Calculated properties

Formula, Space group, System, Theory, Result, observed
MgO2Sn, P21/m, -0.5% uniaxial strain parallel to [010], r2SCAN0, computed E_gap 3.5 eV, -
thortveitite-type scandium disilicate, -, -, PBE, mean atomic volume 12 Å³/atom, volume = 11.47 Å³/atom (diffraction)
defect chalcopyrite cadmium gallium telluride, I-4, +1.2% (001) biaxial strain, PBEsol, unit-cell parameter a 6.165 Å; c-axis lattice parameter 11.65 Å; D_calc 5.718 g cm⁻³; mean nearest-neighbour (NN) spacing 2.663 Å; shortest bond length from Ga to its first coordination sphere 2.637 Å; d_max from Ga to its first coordination shell 2.645 Å, "unstrained CdGa2Te4 (defect chalcopyrite, I-4): a = 6.08, c = 11.7 Å (298 K), density = 5.9 g/cm³"
MoO6W, P4mm, -0.75% (001) biaxial strain, PBE, mean atomic volume 14 Å³/atom, -
Ga3NP2, Cc, -, PBE, unit-cell parameter a 6.340 Å; lattice constant b 11.02 Å; c-axis lattice parameter 6.295 Å; D_calc 4.550 g cm⁻³; mean nearest-neighbour (NN) spacing 2.123 Å; angle β between the conventional lattice vectors a and c 108.9 degrees, -
HfGeO4, Cmmm, -, PBE, hole effective mass (harmonic mean over directions) 1.742 m0, -
Li2NbO6Ta, R-3, -, SCAN, computed lowest direct band-gap energy E_dir 3.425 eV, -
312 MAX phase C2GeTi3, -, -1.6% (0001) biaxial strain, PET-OMAD-S (machine-learned potential), elastic strain energy 7.331 meV/atom; average in-plane stress (tensile positive) -6.274 GPa, -